1. Cd$_3$Mg$_5$S$_8$ [P-4], Au$_{\mathrm{Cd}}$ defect (site 1 of 2), 1 in 6: DD-r2SCANH computed max. energy gap near E$_F$ 2.442 eV, computed gap between the highest occupied and lowest unoccupied levels 0.000 eV, total spin moment per cell 1 μB, maximum atom-resolved spin moment 0.284 μB
2. Ag$_3$CuF$_8$ [R-3m], neutral Ag$_{\mathrm{i}}$ defect, 24-atom cell: r2SCAN (remark: doubtful) computed max. energy gap near E$_F$ 1.752 eV, computed gap between the highest occupied and lowest unoccupied levels 0.000 eV
3. RbTlO [C2/m], neutral O interstitial, 36-atom cell: r2SCAN+rVV10 computed max. energy gap near E$_F$ 1.657 eV, computed gap between the highest occupied and lowest unoccupied levels 1.657 eV
4. GaInO$_4$Zn [R3m], Hf$_{\mathrm{In}}$ defect, 1 in 7: r2SCAN computed max. energy gap near E$_F$ 1.785 eV, computed gap between the highest occupied and lowest unoccupied levels 0.000 eV; vs experiment: undoped GaInO4Zn (phase not stated): band gap 3.4 eV
5. Ba$_2$BiNbO$_6$ [R3]: LDA computed max. energy gap near E$_F$ 2.838 eV, computed gap between the highest occupied and lowest unoccupied levels 2.838 eV; vs experiment: Ba2BiNbO6 (double perovskite, R-3): band gap 2.8 eV (film, 300 K, UV-vis-NIR absorption)
6. Br$_2$HgO$_2$Sr$_2$ [C2/m]: r2SCAN computed max. energy gap near E$_F$ 3.834 eV, computed gap between the highest occupied and lowest unoccupied levels 3.834 eV
7. Cs$_2$H$_4$Pd [P4$_2$/mnm], neutral Va$_{\mathrm{H}}$ defect (site 2 of 2), 28-atom cell: TASK (remark: doubtful) computed max. energy gap near E$_F$ 1.892 eV
8. GaSi3C3N [Pm], Sb substituting for C (site 2 of 3), 1 in 12: HSE06 computed max. energy gap near E$_F$ 2.921 eV, computed gap between the highest occupied and lowest unoccupied levels 0.000 eV
9. Ge$_3$N$_8$SiSn$_2$ [R3m], neutral Sn$_{\mathrm{Ge}}$ defect, 28-atom cell: HSE06 computed max. energy gap near E$_F$ 2.705 eV, computed gap between the highest occupied and lowest unoccupied levels 2.705 eV
10. AlInN$_2$ [Pmm2], Cd$_{\mathrm{In}}$ defect (site 1 of 2), 1 in 12: DD-RSH-CAM (remark: doubtful) computed max. energy gap near E$_F$ 0.965 eV; vs experiment: Al0.5In0.5N (alloy, wurtzite, P63mc): optical gap 2.56 eV (film, sputtered on sapphire, degenerate n-type 10^20-10^21 cm-3, Burstein-Moss shifted)
11. CaO$_4$W [C2/c], Hf$_{\mathrm{Ca}}$ defect, 1 in 4: r2SCAN+D3(BJ) computed max. energy gap near E$_F$ 3.147 eV, computed gap between the highest occupied and lowest unoccupied levels 0.162 eV
12. Cr$_2$H$_4$K$_2$MgO$_{10}$ [P-1], As$_{\mathrm{O}}$ defect (site 3 of 5), 1 in 20: PBE0 (remark: doubtful) computed max. energy gap near E$_F$ 2.178 eV
13. N$_3$Sr$_2$Ta [C2/c], As$_{\mathrm{N}}$ defect (site 1 of 4), 1 in 12: LDA computed max. energy gap near E$_F$ 1.980 eV, computed gap between the highest occupied and lowest unoccupied levels 1.980 eV
14. BaO$_6$Ta$_2$ [C2/m], Mo$_{\mathrm{Ta}}$ defect, 1 in 12: DD-RSH-CAM computed max. energy gap near E$_F$ 4.349 eV, computed gap between the highest occupied and lowest unoccupied levels 4.349 eV, total spin moment per cell 1 μB, maximum atom-resolved spin moment 0.871 μB; vs experiment: undoped BaO6Ta2 (orthorhombic): band gap 4.1 eV
15. As$_3$BGa$_2$ [I-4m2], neutral Va$_{\mathrm{Ga}}$ defect, 54-atom cell: r2SCAN computed max. energy gap near E$_F$ 0.587 eV, computed gap between the highest occupied and lowest unoccupied levels 0.000 eV
16. HfV2O7 [Pa-3], Lu substituting for Hf, 1 in 4: PBEsol computed max. energy gap near E$_F$ 2.670 eV, computed gap between the highest occupied and lowest unoccupied levels 0.000 eV